- BrCl3Li4 (No. 221): DD-RSH-CAM calculated band-gap energy 9.01 eV
- CsRhSe2 (No. 160): GW (G0W0@r2SCAN) calculated band-gap energy 1.55 eV
- C4CuInN4 (No. 215): vdW-DF-cx calculated band-gap energy 3.36 eV
- Be2SSe (No. 122), at 4 GPa: WC calculated band-gap energy 3.54 eV
- Au4Mg3Y (No. 123), on the lattice of Mg3YPd4: DFT-PBEsol calculated band-gap energy 0.00 eV
- HfMoP (P-62m), on the lattice of HfTiP: DFT-HSE06 calculated band-gap energy 0.00 eV
- OsTeSe (Pmn21): evGW@r2SCAN calculated band-gap energy 0.77 eV
- AgCaSi2Zn (No. 119), +3% biaxial strain in the (001) plane: DFT-HSE06 calculated band-gap energy 0.00 eV
- Al6Co4NbTa (No. 139), +1% biaxial strain in the (100) plane, other dimensions held: r2SCAN+SOC calculated band-gap energy 0.00 eV
- Cu3Se2Tl (No. 12): DFT-HSE06 calculated band-gap energy 0.92 eV
- Al2AsIn3P4 (No. 160), on the lattice of Ga3Al2P4As: r2SCAN+D4 calculated band-gap energy 1.19 eV
- Al3NP2 (No. 186): HSEsol calculated band-gap energy 0.86 eV
- AgCuIn2Te4 (No. 82), at 2 GPa: DFT-PBEsol (remark: doubtful: the gap is so narrow that the bands may be crossed or inverted) calculated band-gap energy 0.13 eV
- In2LaPd4 (No. 139): DFT-r2SCAN calculated band-gap energy 0.00 eV
- Ga4Mg4NP3 (No. 107): BEEF-vdW calculated band-gap energy 0.00 eV
- LaCu2GeSi (I4mm): HISS calculated band-gap energy 0.00 eV
- Y2ZnAl (P4/mmm): HSE12s calculated band-gap energy 0.00 eV
- Pt3W (No. 221): HISS calculated band-gap energy 0.00 eV
- Sc2InF7 (Cmmm): r2SCAN+SOC calculated band-gap energy 3.75 eV
- CrIr5 (No. 189): DFT-r2SCAN calculated band-gap energy 0.00 eV
- Al4RhRu3 (No. 65): DFT-PBEsol calculated band-gap energy 0.00 eV
- BaZnSn (P63/mmc): DFT-PBEsol calculated band-gap energy 0.00 eV
- RbAuS2 (Pmmm): MGGAC calculated band-gap energy 1.03 eV
- hexagonal magnesium boronitride, -0.75% biaxial strain in the (0001) plane: r2SCANh calculated band-gap energy 2.60 eV
- CuRuSnZn (No. 216): DFT-HSE06 calculated band-gap energy 0.00 eV
- Ge3Ga3Sb3SeS2 (P31m), +2% uniaxial strain along [11-20], other dimensions held: HSE06+D3(BJ) calculated band-gap energy 0.71 eV
- KLiZnTe2 (I-4m2): DFT-HSE06 calculated band-gap energy 2.39 eV
- GeSn2Se2Te (P3m1): optB86b-vdW calculated band-gap energy 0.40 eV
- Li7Ni (No. 225): DFT-PBEsol calculated band-gap energy 0.00 eV
- niobium(II) oxide (No. 221), +1% uniaxial strain along [111], other dimensions held: DFT-PBEsol calculated band-gap energy 0.00 eV; vs experiment: unstrained NbO (NaCl type, Pm-3m): band gap 0 eV (a metal, no gap)
- rutile tin(IV) oxide, +1.5% shear strain between [001] and [110]: DFT-PBEsol calculated band-gap energy 0.92 eV; vs experiment: unstrained SnO2 (rutile, P42/mnm): band gap 3.8 eV (powder, UV-vis-NIR diffuse reflectance)
- Nb3In (Pm-3n): BLYP calculated band-gap energy 0.00 eV; vs experiment: band gap 0 eV (a metal, no gap)